Calculated properties

compound, space group, method, remark, result, experimental value
Al₂Ga₉Mg, P4/mmm, r²SCAN, -, ΔEf 0.07 eV per atom, -
CrLa₂C₂, P4₂/mnm, r²SCAN, "metallic, and in good metals electrons carry most of the heat", B/G 1.66; longitudinal sound velocity 5.06 km s⁻¹; transverse wave speed cT 2.93 km s⁻¹; average acoustic velocity 3.25 km s⁻¹; Debye temperature TD 376 K; amorphous limit of the lattice thermal conductivity 0.92 W m⁻¹ K⁻¹, -
GeV2I6, C2/m, r2SCAN+U+rVV10, -, normalized first moment of the occupied I 5p projected density of states about the VBM -2.80 eV, -
Ga₂IrCa₈, C2/m, r²SCAN, -, ⟨V_Bader⟩(Ca) 18.2 Å^3; ⟨V_Bader⟩(Ir) 62.8 Å^3; ⟨V_Bader⟩(Ga) 57.3 Å^3, -
LaRu2Ga2, I4/mmm, r²SCAN, -, ρλ along the worst axis 17.0 ×10⁻¹⁶ Ω m², -
InY₃, I4/mmm, r²SCAN, -, imaginary part of the interband dielectric function at 0.5 eV 59; imaginary part of the interband dielectric function at 0.75 eV 50; imaginary part of the interband dielectric function at 1 eV 37; imaginary part of the interband dielectric function at 1.25 eV 34; imaginary part of the interband dielectric function at 1.5 eV 29; imaginary part of the interband dielectric function at 2 eV 18, -
MgGdCsSe₃, Cmcm, r2SCAN+rVV10, -, normalized first moment of the occupied Se 4p projected density of states about the VBM -1.44 eV, -
Lu4Hf3O12, P-1, r2SCAN+SOC, -, VB spin splitting 0.00 meV; linear-in-k valence-band spin-splitting parameter 0.00 eV Å; conduction-band spin splitting 0.00 meV; conduction-band spin-splitting coefficient α 0.00 eV Å, -
ordered Hf₀.₈Zr₀.₂Rh, P4/mmm, r²SCAN, -, ratio of absorption cross-section to particle volume for a small sphere suspended in water at wavelengths of 400 to 700 nm 20 μm²/μm³; ratio of absorption cross-section to particle volume for a small sphere suspended in water at wavelengths of 700 to 1350 nm 6.5 μm²/μm³, -
LaPtAg, Cmcm, r²SCAN, -, La 5d partial density of states at the Fermi level per eV per La atom 0.77; La 4f partial density of states at the Fermi level per eV per La atom 0.083; Pt 5d partial density of states at the Fermi level per eV per Pt atom 0.15; Ag 4d partial density of states at the Fermi level per eV per Ag atom 0.023, -
SnFeAg₂Se₄, Pmn2₁, r2SCAN+rVV10, -, B/G 4.15; longitudinal sound velocity 3.52 km s⁻¹; transverse wave speed cT 1.50 km s⁻¹; average acoustic velocity 1.70 km s⁻¹; Debye temperature TD 171 K; amorphous limit of the lattice thermal conductivity 0.42 W m⁻¹ K⁻¹, -
Al₂InSc₈, Immm, r²SCAN, -, per-atom electron population of the occupied Sc(3d) states 1.8; occupied Sc 3d band center relative to the Fermi level -1.07 eV; per-atom electron population of the occupied In(5s) states 1.2; occupied In 5s band center relative to the Fermi level -5.98 eV; per-atom electron population of the occupied In(5p) states 3.0; occupied In 5p band center relative to the Fermi level -1.93 eV, -
AuCoZr₂, Amm2, r²SCAN, -, Bader partial charge averaged over Zr sites 1.54 e; Bader partial charge averaged over Co sites -1.23 e; Bader partial charge averaged over Au sites -1.85 e, -
HgCeF₆, Fm3̄m, r²SCAN, -, r2SCAN band gap without spin-orbit coupling 2.41 eV, -
S, P212121, r2SCAN+rVV10, -, electron effective mass for density of states calculations 1.0 m₀; conduction-band effective DOS at room temperature 2.7e+19 cm^-3; energy offset of the second conduction band from the first 0.15 eV; hole effective mass 2.0 m₀; density of states effective mass of holes 3.4 m₀; effective density of states in the valence band at room temperature 1.6e+20 cm^-3, -
Sr4NpN5, I4, r²SCAN, -, r2SCAN band gap without spin-orbit coupling 0.92 eV, -
NpCaCl₆, R3̄, r2SCAN+rVV10, -, theoretical minimum vertical gap between the valence and conduction bands 1.82 eV; theoretical band gap including spin-orbit coupling 1.60 eV, -
IrLaSr₂O₆, C2/m, r2SCAN shifted to the HSE06 gap, -, refractive index n for 589 nm light polarised at 19° to the c axis 2.40; refractive index along the b axis at 589 nm 2.46; refractive index n at 53° from [100] (λ = 589 nm) 2.69, -
RuSrSbO₆, P312, r²SCAN, -, electron effective mass m* 3.10 m₀, -
AlCuNiCo, F4̄3m, r²SCAN, -, bulk elastic modulus 164 GPa, -
MgPdAl2, Pnma, r²SCAN, -, Pd–Al nearest-neighbor distance 2.53 angstrom; Mg–Pd nearest-neighbor distance 2.67 angstrom, -
In₂LaSb, P4/mmm, r2SCAN+rVV10, -, La 5d partial density of states at the Fermi level per eV per La atom 0.53; La 4f partial density of states at the Fermi level per eV per La atom 0.15; In 5s partial density of states at the Fermi level per eV per In atom 0.10; In 5p partial density of states at the Fermi level per eV per In atom 0.34; Sb 5s partial density of states at the Fermi level per eV per Sb atom 0.044; Sb 5p partial density of states at the Fermi level per eV per Sb atom 0.37, -
Y₈AsP₃Se₄, R3̄m, r²SCAN, -, imaginary part of the interband dielectric function at 3 eV 5.4; imaginary part of the interband dielectric function at 5 eV 8.0, -
orthorhombic MgSiN₂, Pna2₁, HSE, -, theoretical minimum vertical gap between the valence and conduction bands 5.98 eV; theoretical band gap including spin-orbit coupling 5.53 eV, "band gap = 5.6 eV (X-ray emission and absorption); MgSiN2 (Pna21): smallest direct gap = 6.35 eV (film, optical transmittance)"